Computed values

- BaSrCu (space group I4mm): GGA-PBEsol θD^el 160.8 K
- BaHfPb2O6 (space group No. 99): SevenNet-l3i5 (machine-learned potential) (remark: doubtful: it relaxed to a cell whose proportions differ from the given one's by over 8%; without LO-TO splitting) ω_max(Γ) 663 cm⁻¹
- MgNb2Ni3 (space group No. 123), -1.6% biaxial strain in the (001) plane: HSE calculated band gap 0.00 eV
- Ba2AuCu (space group No. 38), on the lattice of Ca2AuCu: HSEsol+SOC average DOS within approximately ±0.2 eV of the Fermi level 0.656 states/eV per atom, mean Fermi velocity ⟨vF⟩ 4.284 10⁵ m/s
- Cs2RbTlPd2S4 (space group No. 8): DD-RSH-CAM calculated Eg (direct) 2.851 eV
- B2 CoFe (space group No. 221), -3% biaxial strain in the (111) plane, other dimensions held: EAM (force field) (remark: without LO-TO splitting) ω_max(Γ) 339 cm⁻¹
- Ga2AlP2As (space group I-4m2), -2.25% biaxial strain in the (001) plane: r2SCAN+D3(BJ) energy relative to the unstrained structure 9.777 meV/atom, mean in-plane stress (negative in compression) -3.387 GPa
- Ir2CuZn (space group No. 99), +0.75% uniaxial strain along [100]: r2SCAN+rVV10 mean atomic volume 13.3 Å3/atom
- Ba4Pt2ZnCuSb4 (space group No. 44), -1% uniaxial strain along [001]: PET-OMat-S (machine-learned potential) min. optical phonon freq. at Γ (imag. as negative) -48.47 cm⁻¹
- Ga3AlPAs3 (space group No. 160), at 4 GPa: B3PW91 calculated band gap 2.46 eV
- Al3P2As (space group No. 119): GGA-PBEsol formation energy -0.52 eV/atom
- Ca3ZnO4 (space group No. 6): GGA-PBEsol formation energy -2.54 eV/atom
- In5AsP2SO2 (space group No. 25): BLYP (remark: doubtful: it includes the strain energy of another functional's geometry) mixing energy relative to In5As3SO2 and In5P3SO2 in the Pmm2 structure 2.103 meV/atom
- MgPb3SnS5 (space group No. 160), -3.6% uniaxial strain along [0001], other dimensions held: HSE calculated Eg (direct) 0.532 eV, energy relative to the unstrained structure 9.922 meV/atom, uniaxial stress (tension positive) -3.667 GPa
- Hg4SSe3 (space group No. 160): r2SCAN0+SOC (remark: doubtful: the k-mesh, or the interpolation on it, may be too coarse) calculated Eg (direct) 0.451 eV
- MgTaCu2 (space group No. 225): WC average DOS within approximately ±0.2 eV of the Fermi level 0.489 states/eV per atom, mean Fermi velocity ⟨vF⟩ 4.825 10⁵ m/s
- PtAlO2 (space group R-3m): SevenNet-0 (machine-learned potential) second-order elastic constant C44 48.15 GPa, Poisson's ratio (Voigt–Reuss–Hill average) 0.334, longitudinal wave speed cL in a polycrystal 5.463 km s⁻¹, vt (polycrystal) 2.728 km s⁻¹, θD^el 412.4 K
- CuPN2 (space group No. 122), -0.8% biaxial strain in the (110) plane: DFT-LDA energy relative to the unstrained structure 1.747 meV/atom, mean in-plane stress (negative in compression) -3.792 GPa
- ZrVBr6 (space group No. 162), at 3 GPa: DFT-LDA total magnetic moment per atom 0.00 μ_B/atom
- NaCeS2 (space group R-3m): HSE03 max. atomic spin moment ms 0.981 μB
- wurtzite InSb, -3% biaxial strain in the (0001) plane: r²SCAN mean atomic volume 33.7 Å3/atom [lab value: unstrained InSb (F-43m): volume 34.12 Å³/atom (diffraction)]
- Zr4PtCu (space group No. 97): r2SCAN+rVV10 mean atomic volume 19.5 Å3/atom
- BeCd3Se2Te2 (space group No. 25): HSE12s calculated band gap 1.59 eV
- NaAsCO (space group No. 148): GGA-PBEsol calculated band gap 1.56 eV
- MoAs (space group P-6m2): r²SCAN (remark: without LO-TO splitting) ω_max(Γ) 289 cm⁻¹
- RuPdAl2 (space group No. 123): DFT-LDA average DOS within approximately ±0.4 eV of the Fermi level 0.255 states/eV per atom
- In2GaAl2Sb5 (space group No. 160), at 1 GPa: GGA-PBEsol (remark: without LO-TO splitting) ω_max(Γ) 321 cm⁻¹
- CdInGaSnAs4 (space group No. 82): rev-vdW-DF2 formation energy -0.17 eV/atom
- Tl2Se (space group No. 164): GGA-PBEsol mean atomic volume 30.8 Å3/atom
- Ba3PCl3 (space group No. 221): HSE calculated band gap 1.52 eV
- ScGaAl2N4 (space group P3m1), at 1.5 GPa: r²SCAN relative change in volume ΔV/V0 -0.792 %
- YSc3In2N6 (space group No. 156), +4.5% biaxial strain in the (10-10) plane, other dimensions held: HSE calculated band gap 1.43 eV